{"formula": "TcSb", "sg": "P6_3/mmc", "xc": "PET-OMAD", "(∂P/∂T)_V at room temperature (MLIP) [MPa/K]": 2.55}
{"formula": "Li5BCH2", "sg": "P-3m1", "xc": "r2SCAN", "crystal density [g/cm³]": 1.11, "energy relative to competing phases [meV/atom]": 24, "atomisation energy per atom [eV per atom]": 3.26, "total density of states (TDOS) at EF [per eV per atom]": 0.12}
{"formula": "CaCuSbAs", "sg": "P4/nmm", "xc": "r²SCAN+rVV10, for the best-conducting or the mean polarisation", "remark": "above a zero of ε1 at 2.66 eV that is too damped to count", "lowest plasmon energy (best-conducting or mean polarization) [eV]": 15.44}
{"formula": "LiH", "sg": "P-6m2", "xc": "HSE06", "calculated smallest direct band-gap energy Eg,dir [eV]": 5.86}
{"formula": "Li2GeI4", "sg": "P-3m1", "xc": "r2SCAN", "average volume per atom [Å^3/atom]": 35.3}
{"formula": "CaMgHg2", "sg": "Fm-3m", "xc": "phonons alone in PBEsol, at 300 K", "electron λ_mfp(300 K) [nm]": 9.0}
{"formula": "LiLaAl4Ge2", "sg": "R-3m", "xc": "PBEsol", "formation energy from the elements [eV per atom]": -0.21}
{"formula": "CsPaO3", "sg": "Pm-3m", "xc": "r²SCAN, of the electrons alone, at long wavelengths", "index of refraction (n)": 2.140, "Δn": 0.000}
{"formula": "NaHg", "sg": "Fd-3m", "measured": "NaHg (Cmcm): volume = 25.26 Å³/atom (diffraction)", "xc": "PBE", "average volume per atom [Å^3/atom]": 25.5}
{"formula": "MgMnI6", "sg": "R3", "xc": "r²SCAN+rVV10", "average volume per atom [Å^3/atom]": 35.2}
{"formula": "β-PbTeO3", "measured": "PbTeO3 (C2/c): volume = 17.46 Å³/atom (295 K, diffraction)", "xc": "r2SCAN", "average volume per atom [Å^3/atom]": 17.7}
{"formula": "CsBiF4", "sg": "Cmc2_1", "xc": "HSE06 with spin-orbit coupling", "proportion of conduction band edge spin polarization along one axis, HSE06 hybrid functional [%]": 100, "spin splitting at the bottom of the conduction band with the HSE06 hybrid functional [meV]": 109, "energy gap Eg from the HSE06 hybrid functional with spin–orbit interaction [eV]": 3.90, "fraction of the valence-band-edge spin texture along a single axis (HSE06) [%]": 100, "spin splitting at the top of the valence band with the HSE06 hybrid functional [meV]": 3, "HSE06 conduction-band-edge Rashba constant [eV Å]": 1.03}
{"formula": "KMn2PSe", "sg": "I4mm", "xc": "r²SCAN+rVV10", "net magnetization [μ_B/atom]": 0.00}
{"formula": "BiAuO2", "sg": "P2_1/m", "xc": "r²SCAN with spin-orbit coupling", "electronic band gap (r2SCAN meta-GGA, SOC included) [eV]": 1.05}
{"formula": "CdClF", "sg": "P4/nmm", "xc": "r2SCAN", "net magnetization [μ_B/atom]": 0.00}
{"formula": "KCaICl2", "sg": "Cmcm", "xc": "r²SCAN+rVV10", "crystal density [g/cm³]": 2.94, "atomisation energy per atom [eV per atom]": 3.76}